r2SCAN gives LaBe2H7 in C2/m a volume of 8.7 Å³ per atom. HSE06, on r2SCAN+rVV10's cells gives orthorhombic Au2GeSe4Sr in I222, No. 23 a HSE06 gap's slope with pressure of -226.2 meV per GPa. r2SCANh predicts that monoclinic Ba2NbO6Pr in P21/c, No. 14 has a formation energy of -3.28 eV per atom. r2SCAN predicts that rhombohedral Cu3Fr2O4 in R-3m, No. 166 has a formation energy of -0.95 eV per atom. DD-RSH-CAM with spin-orbit coupling gives orthorhombic B2BaBe2O6 in Fddd, No. 70 a computed excess of the least direct gap over the band gap by DD-RSH-CAM of 0.15 eV. r2SCAN+rVV10 predicts that Sn2Mo3O8 in P3m1 has a shear modulus of 25 GPa and a Young's modulus of 65 GPa. r2SCAN predicts that rhombohedral HTi in R-3m, No. 166 (remark: the magnetic order is undecided) has a largest atomic moment of 0.16 μB, a magnetisation of 0.17 T, a size of the spin polarisation at Fermi level of 16 % and a lead of parallel spins over the best other order of 0.0 meV per magnetic atom. PBE predicts that monoclinic F7Gd2Rb in C2/m, No. 12 has a magnetic moment of 0.00 μB per atom. When CeCuGe (P63/mmc) is measured, the ordered moment is 1.11 μB (for Ce, 1.5 K, neutron powder diffraction) and the saturation moment per atom is 0.4 μB (powder, 4.2 K, magnetization to 35 T extrapolated to zero field). r2SCAN predicts that hexagonal CeCuGe in P63/mmc, No. 194 (remark: the magnetic order is undecided) has a largest atomic moment of 0.97 μB, a magnetisation of 0.19 T, a size of the spin polarisation at Fermi level of 79 % and a lead of parallel spins over the best other order of 2 meV per magnetic atom. As measured, ErI3 (R-3) has a density of 5.5 g/cm³ (hexagonal, approximate). r2SCAN+rVV10 gives ErI3 in R-3 a density of 5.48 g/cm³ and an energy above competing phases of -233 meV/atom. r2SCAN+rVV10 predicts that LiInSi2Se6 in Cc has a density of 4.12 g/cm³, an energy above competing phases of 18 meV/atom and a cohesive energy of 3.71 eV/atom. HSE06 gives trigonal Cs2F3Tl in P-3m1, No. 164 a computed least direct gap of 5.36 eV, a density of 5.59 g/cm³ and an energy above competing phases of 28 meV/atom.